Calculated properties

* RuNi8 (space group I4/mmm): DFT-r2SCAN (remark: without LO-TO splitting) highest-frequency Γ mode without LO–TO splitting 281 cm⁻¹
* NaLi2Sb (space group Fm-3m): HSE12 (remark: without LO-TO splitting) highest-frequency Γ mode without LO–TO splitting 306 cm⁻¹
* InAl$_2$N$_3$ (space group Cmc2$_1$): DFT-r2SCAN (remark: without LO-TO splitting) highest-frequency Γ mode without LO–TO splitting 729 cm⁻¹
* Hg$_3$Te$_2$I$_2$ (space group I2$_1$3): vdW-DF-cx (remark: without LO-TO splitting) highest-frequency Γ mode without LO–TO splitting 176 cm⁻¹
* HfNb$_5$Pd$_2$ (space group Immm), biaxially strained by +2% in the (100) plane: DFT-PBEsol (remark: without LO-TO splitting) highest-frequency Γ mode without LO–TO splitting 217 cm⁻¹
* SrCaHf2O6 (space group Imm2): DFT-PBEsol (remark: without LO-TO splitting) highest-frequency Γ mode without LO–TO splitting 802 cm⁻¹
* SrCuP (space group P$\bar{6}$m2): DFT-r2SCAN (remark: without LO-TO splitting) highest-frequency Γ mode without LO–TO splitting 263 cm⁻¹
* Cd$_3$Hg$_2$SeTe$_4$ (space group R3m), under biaxial strain of -2.4% in the (10$\bar{1}$0) plane, other dimensions fixed: Stillinger-Weber (force field) (remark: without LO-TO splitting) highest-frequency Γ mode without LO–TO splitting 244 cm⁻¹
* LiKHgTe (space group F$\bar{4}$3m): DFT-PBEsol (remark: without LO-TO splitting) highest-frequency Γ mode without LO–TO splitting 159 cm⁻¹
* LaAgMo$_2$O$_8$ (space group I$\bar{4}$), biaxially strained by -1.5% in the (001) plane: DFT-PBEsol (remark: without LO-TO splitting) highest-frequency Γ mode without LO–TO splitting 874 cm⁻¹
* Al$_5$C$_3$N (space group P6$_3$mc), +0.5% strain applied along the [11$\bar{2}$0] axis: DFT-r2SCAN (remark: without LO-TO splitting) highest-frequency Γ mode without LO–TO splitting 894 cm⁻¹; vs observed: unstrained Al5C3N (P63mc): highest zone-centre phonon = 855 cm⁻¹ (powder, Raman backscattering)
* Ag$_2$CdTiTe$_4$ (space group I$\bar{4}$2m): DFT-r2SCAN (remark: without LO-TO splitting) highest-frequency Γ mode without LO–TO splitting 273 cm⁻¹
* MnFeNiGa (space group F$\bar{4}$3m), pressurized to 2.5 GPa: MACE-MPA-0 (machine-learned potential) (remark: without LO-TO splitting) highest-frequency Γ mode without LO–TO splitting 241 cm⁻¹
* Sc$_2$S$_3$ (space group R$\bar{3}$c): DFT-r2SCAN (remark: without LO-TO splitting) highest-frequency Γ mode without LO–TO splitting 349 cm⁻¹
* HfTi$_4$Mn (space group C2/m), biaxially strained by -2.4% in the (001) plane: MACE-MPA-0 (machine-learned potential) (remark: without LO-TO splitting) highest-frequency Γ mode without LO–TO splitting 232 cm⁻¹
* Zn$_6$S$_5$Se (space group P3m1): DFT-PBEsol (remark: without LO-TO splitting) highest-frequency Γ mode without LO–TO splitting 336 cm⁻¹
* Mn$_2$C (space group I4/mcm): DFT-PBEsol (remark: without LO-TO splitting) highest-frequency Γ mode without LO–TO splitting 507 cm⁻¹
* Ga$_3$Al$_3$Sb$_4$As$_2$ (space group P3m1): DFT-PBEsol (remark: without LO-TO splitting) highest-frequency Γ mode without LO–TO splitting 334 cm⁻¹
* InHSe (space group P-1): DFT (LDA) (remark: doubtful: it relaxed to a cell whose proportions differ from the given one's by over 8%; without LO-TO splitting) highest-frequency Γ mode without LO–TO splitting 4283 cm⁻¹
* BaAg2SnS2Se2 (space group C2), +1% biaxial strain in the (001) plane: DFT-r2SCAN (remark: without LO-TO splitting) highest-frequency Γ mode without LO–TO splitting 338 cm⁻¹
* VSe (space group P$\bar{6}$m2): DFT-PBEsol (remark: without LO-TO splitting) highest-frequency Γ mode without LO–TO splitting 312 cm⁻¹
* InGa$_3$P$_2$Sb$_2$ (space group R3m): PET-OMAD-S (machine-learned potential) (remark: without LO-TO splitting) highest-frequency Γ mode without LO–TO splitting 344 cm⁻¹
* Y$_2$CoAl$_3$ (space group Cm): DFT-PBEsol (remark: without LO-TO splitting) highest-frequency Γ mode without LO–TO splitting 355 cm⁻¹
* Ca2VN3 (space group C2/c): DFT-PBEsol (remark: without LO-TO splitting) highest-frequency Γ mode without LO–TO splitting 763 cm⁻¹